EuZn2Ge2 (I4/mmm): calculated and measured properties

Lattice constant c
- calculated, DFT-PBE: 10.94 Å
- expt.: 10.589 Å (single crystal, single-crystal X-ray diffraction)

Net moment
- calculated, DFT (r2SCAN): 1.398 μB/atom
- calculated, DFT-PBEsol: 1.388 μB/atom
- calculated, mBEEF: 1.427 μB/atom
- calculated, DFT-PBE: 1.399 μB/atom
- calculated, hybrid DFT (HSE06): 1.417 μB/atom
- calculated, PBEsol+D3(BJ)+U: 1.42 μB/atom
- calculated, BLYP+U+SOC: 1.408 μB/atom
- expt.: 1.32 μB (saturation moment per atom, powder, in a saturating field, 2 K, magnetization at 5.5 T)

Lattice constant a
- calculated, DFT-PBE: 4.28 Å
- expt.: 4.348 Å (single crystal, single-crystal X-ray diffraction)